ScCuS2 in P3m1, +1.6% uniaxial strain along [0001] / rev-vdW-DF2 / volume per atom 18.3 Å^3/atom [lab value: unstrained ScCuS2 (P3m1): volume 18.40 Å³/atom (diffraction)]
K in Im-3m, at 3 GPa / PBE+D3(BJ) / volume per atom 47.7 Å^3/atom [lab value: K (Im-3m) at ambient pressure: volume 72.23 Å³/atom (78 K, diffraction)]
CdTe in Cmc21 / PET-OMAD-S (machine-learned potential) / volume per atom 34.3 Å^3/atom [lab value: CdTe (F-43m): volume 34.01 Å³/atom (diffraction)]
CsBrF6 in R-3 / SevenNet-0+D3(BJ) (machine-learned potential) / volume per atom 17.8 Å^3/atom [lab value: volume 17.48 Å³/atom (diffraction)]